Calculated properties

crystal; symmetry; system; functional; remark; result; lab value
indium gallium phosphide (InGaP2); P-4m2; lattice parameters set to InGaAs2 values; GGA-PBE; -; "elastic constant C44 37.85 GPa; Poisson's ratio (Hill average) 0.115; longitudinal speed of sound in a polycrystal 4.391 km/s; transverse speed of sound in a polycrystal 2.896 km/s; elastic Debye temperature 316.1 K"; -
titanium iridium oxide (TiIrO4); Cmmm; -; MACE-MPA-0 (machine-learned potential); -; bulk modulus 207 GPa; -
InAl2BN4; Pm; -; GGA-PBE; -; mean electron mass 0.27 electron masses; -
VAlO3; Pnma; -; GGA-PBEsol; -; "largest spin moment on one atom 1.528 μB; energy relative to the R32 structure 96.73 meV/atom"; -
sodium silver manganese oxide (Na2AgMnO3); P42/mnm; -; PBE+U; -; "lattice constant a 9.070 Å; lattice constant c 4.616 Å"; -
2H-WSe2; -; +1% biaxial (0001) strain at constant perpendicular cell length; GW (G0W0 from LDA); doubtful; theoretical band gap 0.71 eV; unstrained WSe2 (2H, P63/mmc): band gap = 1.3 eV (time-resolved ARPES)
cubic GeS; Fm-3m; at 2.5 GPa; PET-OMat-S (machine-learned potential); -; volume 19.4 Å³ per atom; GeS (Pnma) at ambient pressure: volume = 20.48 Å³/atom (diffraction)
Sb4S3Te3; C2/m; +1.2% [001] uniaxial strain; SevenNet-0+D3(BJ) (machine-learned potential); -; "energy relative to the unstrained cell 0.375 meV/atom; uniaxial stress, positive in tension 0.361 GPa"; -
Sn2CO2; -; 2D sheet, strained +3% along both in-plane axes; HSE06@PBE; -; theoretical smallest direct gap 2.071 eV; -
magnesium gallium antimonide (Mg6GaSb); P-6m2; -; LDA+SOC; doubtful: it includes the strain energy of another functional's geometry; energy of formation -0.11 eV per atom; -
intermetallic FeAu7; I4/mmm; -2% [110] uniaxial strain; EAM (force field); -; "energy relative to the unstrained cell 1.264 meV/atom; uniaxial stress, positive in tension -1.206 GPa"; -
Hf4CN3; Cmmm; -; MACE-MPA-0 (machine-learned potential); -; energy of formation -1.68 eV per atom; -
CdZn3S3Se; R3m; +2% biaxial strain in the (0001) plane; GGA-PBEsol; without LO-TO splitting; top optical phonon 292 cm⁻¹; -
potassium scandium hafnium oxide (KScHf2O6); P4/mmm; -; r2SCAN meta-GGA; doubtful; mean electron mass 1.27 electron masses; -
TaSi2CGe2; P3m1; -; GGA-PBEsol; -; "density 7.095 g/cm³; mean distance to the nearest neighbour 2.187 Å; lattice constant a 3.081 Å; lattice constant c 11.23 Å; mean distance from the Ta site to its 10 nearest neighbours 2.911 Å"; -
iridium cobalt nickel germanide (IrCo2NiGe2); P-4m2; -; GGA-PBE; -; energy of formation -0.06 eV per atom; -